[DFT-r2SCAN] Cd3Y3AgCuZn (P-6): D_calc = 7.090 g/cm^3, mean nearest-neighbour distance = 2.865 Å, cell parameter a = 7.557 Å, unit cell dimension c = 3.982 Å, average nearest-neighbor distance at the 12-coordinate Cd site = 3.137 Å
[r²SCAN+D3(BJ)] orthorhombic gallium tantalate (GaTaO4) (Cmmm): calculated bandgap energy = 2.61 eV [experiment: GaTaO4 (P2/c): band gap = 4.61 eV (powder, diffuse reflectance)]
[rVV10] C2H2N6O4 (P21/c), at 2 GPa: lowest optical phonon frequency at Γ (imaginary shown as negative) = 46.33 cm⁻¹
[DFT-HSE06] tetragonal CsRbPdH4 (I-4m2): mean atomic volume = 23.7 Å³ per atom
[MACE-MPA-0 (machine-learned potential)] trigonal ordered Sc4.5Al1.5N (P-3m1), at 12 GPa: mean atomic volume = 16.7 Å³ per atom
[DFT-HSE06] orthorhombic Sr2TaNO3 (Immm), at 4 GPa: cell parameter a = 3.972 Å, b-axis length = 4.021 Å, unit cell dimension c = 12.53 Å, D_calc = 6.940 g/cm^3, mean nearest-neighbour distance = 2.124 Å, minimum first-shell coordination distance d_min of Sr = 2.423 Å
[DD-RSH-CAM] GaSbSe (Cm): calculated E_g^dir = 2.197 eV
[DFT-HSE06] orthorhombic InB3N2Sb2 (Pmm2): calculated bandgap energy = 0.00 eV